Simulation summary

Q: What does DFT (PBE) give for Li2TaNbO6 in R3 (at 6 GPa)?
A: The mean atomic volume is 10.4 Å³/atom.

Q: What does optB88-vdW give for S₃Se₃Sn₈Te₂ in Pm, monoclinic (-1.5% [100] uniaxial strain)?
A: The energy relative to the unstrained structure is 0.347 meV atom⁻¹ and the applied uniaxial stress (σ > 0 for tension) is -0.246 GPa.

Task: estimate the r2SCAN meta-GGA result for N₆NbTa₅ in Cm, monoclinic (+3% [100] uniaxial strain).
Answer: mean atomic volume 11.6 Å³/atom

Task: estimate the DFT (PBEsol) result for Cu₆Pt in R3̄m, rhombohedral (pressurized to 2.5 GPa).
Answer: mean atomic volume 11.9 Å³/atom

As measured, unstrained CaCl2 (Pnnm) has a volume of 28.09 Å³/atom (diffraction).
Task: estimate the DFT (PBEsol) result for CaCl₂ in Fm3̄m, cubic (+2% equibiaxial strain in (001)).
Answer: mean atomic volume 25.0 Å³/atom

Task: estimate the GW (G₀W₀@PBE) result for AsNa₃ in Fm3̄m, cubic.
Answer: computed electronic band gap 0.86 eV

Q: What does HSE06@PBE give for SeTe₇W₄ in P3m1, trigonal (-1% equibiaxial strain in (0001))?
A: The computed electronic band gap is 1.04 eV.

Q: What does PET-OMat-S (machine-learned potential) give for Ni₅Pd₃ in I4/mmm, tetragonal?
A: The mean atomic volume is 12.6 Å³/atom.

Task: estimate the LAK result for L21-AlNi₂Ti.
Answer: N(E) within ~0.2 eV of E_F 0.828 states/eV per atom and ⟨v_F⟩ 3.130 10⁵ m/s

Q: What does LDA+U give for O₂V(R) (ferromagnetic (110) planes stacked antiferromagnetically)?
A: The maximum spin magnetic moment on a single atom is 1.039 Bohr magnetons.

Q: What does AM05 give for CuLiNa₂Te₂ in P6̄m2, hexagonal?
A: The mean atomic volume is 24.3 Å³/atom.

Task: estimate the DFT (PBEsol) result for NiCu in Fdd2.
Answer: maximum spin magnetic moment on a single atom 0.202 Bohr magnetons and energy per atom referenced to the P6̄m2 atomic arrangement 14.80 meV atom⁻¹